## InGaTe3 (Cmc21), +4.5% strain along [100], no Poisson relaxation
r2SCAN+D3(BJ) results
remark: without LO-TO splitting
highest Γ-point phonon frequency: 229 1/cm

## Mo4ZnGaC2 (P-6m2)
SOGGA11 results
enthalpy of formation: -0.21 eV per atom

## cubic antiperovskite Ca3SnO, under biaxial strain of +1.5% in the (111) plane
CHGNet 0.3.0 (machine-learned potential) results
strain energy: 2.722 meV per atom
average in-plane stress (tensile positive): 1.276 GPa

## Zn2SbN3 (zinc antimony nitride) (Cmc21), lattice parameters set to Zn2PN3 values
DFT (r2SCAN) results
calculated energy band gap: 1.21 eV
measured: Zn2SbN3 (alloy, P63mc): band gap = 1.55 eV (film, 4.25 K, near-band-edge photoluminescence)

## RhSi2 (I4/mcm)
vdW-DF3-opt1 results
density of states within about 0.4 eV of the Fermi energy: 0.322 states/eV per atom

## Cd4Hg2S4TeSe (P1), under biaxial strain of +3% in the (001) plane
Stillinger-Weber (force field) results
strain energy: 16.29 meV per atom
average in-plane stress (tensile positive): 3.163 GPa

## Al4N3P (Cm)
PET-OMat-S (machine-learned potential) results
remark: without LO-TO splitting
highest Γ-point phonon frequency: 629 1/cm

## Mg3RhCu2 (P-3m1)
DFT (r2SCAN) results
c-axis resistivity–mean free path product: 8.878 10⁻¹⁶ Ω m²

## RhAsSe (P213), +1.5% biaxial strain in the (111) plane
DFT-PBEsol results
low-frequency dielectric constant: 26.9

## FePtNi10 (C2/m), under uniaxial strain of -0.8% in the [010] direction
HISS results
density of states within about 0.4 eV of the Fermi energy: 0.183 states/eV per atom
spin polarization around the Fermi energy: 5.44 %
largest atomic spin magnetic moment: 3.489 μ_B
strain energy: 0.238 meV per atom
axial stress under uniaxial loading (tensile positive): -0.949 GPa

## SnS (tin(II) sulfide) (Fm-3m), lattice parameters set to ZnS values
WC results
remark: without LO-TO splitting
highest Γ-point phonon frequency: 284 1/cm

## SiSSe (Ima2)
HSE06+D3 results
a-axis length: 5.681 Å
b-axis lattice constant: 10.47 Å
cell parameter along the c axis: 5.714 Å
crystallographic density D_x: 2.719 g/cm³
⟨d_NN⟩: 2.177 Å
minimum first-shell distance around S: 2.132 Å
measured: SiSSe (phase not stated): density = 2.67 g/cm³ (orthorhombic, shock-synthesised, X-ray density)